When a 2D form of manganese diiodide is calculated with hybrid DFT (HSE06), the E_vac − E_CBM is 3.3 eV.
When Tl2Na3Ag3Se4 (space group Cm) is calculated with MACE-MPA-0 (machine-learned potential) (remark: without LO-TO splitting), the ω_max(Γ) is 240 1/cm.
We ran HSE06@PBE on Na2Li2OTe (space group R3m) and found that its theoretical minimum direct band gap is 1.733 eV.
We ran DFT (PBE) on ordered Ba0.5Ca0.5TiO3 (space group Amm2) (lattice fixed to that of BaSrTi2O6) and found that its theoretical E_gap is 2.2 eV.
We ran SCAN on Ta3WHfC5 (space group Imm2) and found that its density of states within about 0.2 eV of the Fermi energy is 0.316 states/eV per atom.
When Mn3PtTe4 (space group C2/m) (ferromagnetically ordered) is calculated with DFT (PBEsol), the length of lattice vector a is 13.21 Å, the cell parameter along the b axis is 4.105 Å, the length of lattice vector c is 7.332 Å, the ρ_calc is 8.707 g/cm3, the avg. NN distance r_NN is 2.735 Å and the interaxial angle β in the conventional cell is 123.4 degrees.
When Cd2MnSeTe2 (space group Imm2) ((001) in-plane biaxial strain of -2%) is calculated with DFT (PBEsol), the largest local magnetic moment (spin contribution) is 4.235 Bohr magnetons, the strain-induced change in total energy is 3.303 meV/atom and the ⟨σ_∥⟩ (tension positive) is -0.866 GPa.
We ran DFT (PBE) on Cu2ZnHfO4 (space group P-3m1) and found that its net magnetic moment μ is 0.0 μ_B/atom.
We ran DFT (PBEsol) on Co2PtNiSi4 (space group Pm) ((001) in-plane biaxial strain of -3%) and found that its density of states within about 0.2 eV of the Fermi energy is 0.259 states/eV per atom, its strain-induced change in total energy is 27.19 meV/atom and its ⟨σ_∥⟩ (tension positive) is -11.96 GPa.
When NbMoO5 (space group Amm2) ((001) in-plane biaxial strain of -0.75%) is calculated with DFT (PBE), the density of states within about 0.2 eV of the Fermi energy is 0.313 states/eV per atom and the spin polarisation near the Fermi level is -3.74 %.
When zinc tin trioxide (space group R32) is calculated with LDA+U, the conduction-band effective mass is 0.20 m₀.
When baddeleyite (zirconium oxide) ((001) in-plane biaxial strain of -1.5%) is calculated with rigid-ion Morse (force field), the strain-induced change in total energy is 9.039 meV/atom and the ⟨σ_∥⟩ (tension positive) is -7.967 GPa.
When LuPtBi (space group P4/nmm) is calculated with DFT (PBEsol), the theoretical E_gap is 0.0 eV.
We ran DFT (PBEsol) on hexagonal zinc telluride (space group P6_3mc) (remark: without LO-TO splitting) and found that its ω_max(Γ) is 184 1/cm. In experiments on ZnTe (F-43m), the highest zone-centre phonon is 176.8 cm⁻¹ (inelastic neutron scattering at room temperature).
We ran MEAM (force field) on Fe7Co6Ni (space group P2/m) ((001) in-plane biaxial strain of -0.5%) and found that its strain-induced change in total energy is 0.384 meV/atom and its ⟨σ_∥⟩ (tension positive) is -1.036 GPa.
We ran DFT (PBEsol) on MgMnBi2 (space group P4/nmm) and found that its formation energy is 0.1 eV atom⁻¹.
When Sc3Y2N5 (space group R-3m) is calculated with DFT (PBEsol), the ρ_calc is 5.119 g/cm3, the avg. NN distance r_NN is 2.298 Å, the length of lattice vector a is 3.275 Å, the length of lattice vector c is 40.09 Å and the mean bond length between the Y site and its 6 nearest neighbours is 2.372 Å.
When TiS2 (space group P-3m1) is calculated with DFT-LDA (remark: without LO-TO splitting), the ω_max(Γ) is 394 1/cm.
We ran DFT (PBE) on K5Sr2Bi3 (space group I4/mmm) and found that its volume per atom is 45 Å³ per atom.
When InN (space group F-43m) is calculated with DFT (PBEsol), the volume per atom is 15 Å³ per atom. As measured, InN (P63mc) has a volume of 15.39 Å³/atom (diffraction).
We ran DFT (PBE) on LaScAl2O6 (space group P4/mmm) and found that its ρ_calc is 5.339 g/cm3, its avg. NN distance r_NN is 2.001 Å, its length of lattice vector a is 3.732 Å, its length of lattice vector c is 7.454 Å and its mean bond length between the Sc site and its 12 nearest neighbours is 2.599 Å.
When Cu2MgSi2O6 (space group R-3) is calculated with rSCAN, the theoretical minimum direct band gap is 1.455 eV.
When Cs2LiInCl6 (space group R-3m) (+1.6% biaxial strain in the (0001) plane) is calculated with DFT (PBEsol), the volume per atom is 28 Å³ per atom. Experiment gives unstrained Cs2LiInCl6 (R-3m) a volume of 28.02 Å³/atom (diffraction).
We ran DFT (PBEsol) on Ta3CN2 (space group Pmm2) (ε_[100] = -1.6%, uniaxial) and found that its longest center-to-vertex distance in the N coordination polyhedron is 2.167 Å and its average transverse strain is 0.337 %.
When V3Cu3C (space group Fd-3m) is calculated with DFT (PBE), the length of lattice vector a is 11.00 Å.
When L12 Cu3Au (space group Pm-3m) is calculated with DFT (PBEsol), the density of states within about 0.2 eV of the Fermi energy is 0.274 states/eV per atom.
When ordered ScIn0.5Ga0.5O3 (space group P-3m1) ((0001)-plane biaxial strain: +2%, cell clamped out of plane) is calculated with DFT-LDA, the strain-induced change in total energy is 13.48 meV/atom and the ⟨σ_∥⟩ (tension positive) is 9.007 GPa.
When xenotime-type scandium orthophosphate ((001) in-plane biaxial strain of +0.5%) is calculated with rSCAN (remark: doubtful), the conduction-band effective mass is 4.59 m₀.
When Zn2Ta2O7 (space group C2/m) is calculated with MACE-MPA-0 (machine-learned potential), the volume per atom is 14 Å³ per atom.
When Cr5Fe3O14 (space group P31m) is calculated with DFT (r2SCAN), the net magnetic moment μ is 0.9 μ_B/atom.
When wurtzite gallium(III) nitride is calculated with DFT (PBEsol), the Voigt–Reuss–Hill shear modulus is 106.7 GPa, the polycrystalline Young's modulus (Hill) is 269.4 GPa, the single-crystal elastic constant C11 is 343.2 GPa, the single-crystal elastic constant C12 is 127.7 GPa and the single-crystal elastic constant C13 is 93.41 GPa. When it is measured, the shear modulus is 118 GPa, the Young's modulus is 305 GPa (hexagonal, Voigt average of measured single-crystal stiffnesses), the C11 is 390 GPa (298 K), the C12 is 145 GPa (wurtzite, single crystal, bulk) and the C13 is 106 GPa (wurtzite).
When anatase TiO2 (space group I41/amd) is calculated with DFT (PBEsol), the theoretical minimum direct band gap is 2.406 eV. In the lab, it shows a smallest direct gap of 3.5 eV (anatase).